Simulation summary

monoclinic HfV4 (C2/m, No. 12) by PBEsol -> density 8.683 g/cm3, mean NN distance 2.476 Å, lattice parameter a 12.54 Å, b-axis length 4.250 Å, lattice parameter c 2.756 Å, conventional unit cell angle β 95.44 degrees
SiGe (Pmma) by r2SCAN (remark: without LO-TO splitting) -> highest Γ-point phonon frequency 487 cm^-1; vs measured: Si0.5Ge0.5 (diamond-type random alloy, Fd-3m): highest zone-centre phonon = 490 cm⁻¹ (film, 300 K, Raman scattering)
monoclinic BiSb3S4F4 (Pm, No. 6) by HSE06+D3(BJ) -> computed band gap 2.14 eV
beta1-Cu3Al (Fm-3m, No. 225) by LDA -> wavenumber of the lowest-lying optical phonon at the Brillouin zone centre (negative if imaginary) 166.2 cm^-1
monoclinic MgAg2Al2 (C2/m, No. 12), (001)-plane biaxial strain: +3.6%, cell clamped out of plane by PBEsol (remark: doubtful) -> elastic strain energy 28.16 meV per atom
V3C2N (Immm), +0.5% biaxial strain in the (001) plane by rVV10 -> DOS near EF (about ±0.2 eV) 0.647 states/eV per atom
Cs2RuBr5Cl (I4mm) by r2SCAN -> density 4.302 g/cm3, mean NN distance 2.749 Å, lattice parameter a 7.692 Å, lattice parameter c 10.46 Å, ⟨dNN⟩ for Br 2.510 Å, ⟨dNN⟩ for Cl 2.321 Å
monoclinic CsNaPdO2 (C2/m, No. 12) by mBEEF (remark: doubtful) -> mh* (harmonic average over directions) 2.936 m_0
high-temperature hexagonal BaAl2O4, +0.75% [1-100] uniaxial strain by rigid-ion Morse (force field) -> wavenumber of the lowest-lying optical phonon at the Brillouin zone centre (negative if imaginary) 53.16 cm^-1
Sc3WRu4 (P4/mmm) by SevenNet-0 (machine-learned potential) -> Voigt–Reuss–Hill shear modulus 41.65 GPa, Young's modulus (Voigt–Reuss–Hill average) 116.5 GPa, C11 249.8 GPa, C12 169.2 GPa, C13 157.9 GPa, C33 254.6 GPa
Ag4TiTe4 (I-42m) by HSE06 -> computed direct gap Eg,dir 1.860 eV, mh* (harmonic average over directions) 0.880 m_0, Voigt–Reuss–Hill shear modulus 12.80 GPa, Young's modulus (Voigt–Reuss–Hill average) 34.17 GPa, C11 50.28 GPa, C12 26.48 GPa
trigonal Mg3ZnO4 (P3m1, No. 156), (0001)-plane biaxial strain: +0.75% by r2SCAN -> strain component in the direction normal to (0001) -0.610 %